Calculated properties

With PET-OMat-S (machine-learned potential), we obtain for intermetallic Cd4Co (I4/m, tetragonal) a V/N of 19.6 A^3/atom.

Calculations on C15 CaAl2 (Fd-3m) with MS-PBEl yield a V/N of 21.8 A^3/atom. In the lab, it shows a volume of 21.49 Å³/atom (diffraction).

Calculations on intermetallic MoCuAl2 (P4/mmm, tetragonal) with r2SCAN yield a heat of formation of -0.26 eV/atom.

With r2SCAN, we obtain for intermetallic Ni2CuZn5 (I4/mmm, tetragonal) a heat of formation of -0.16 eV/atom.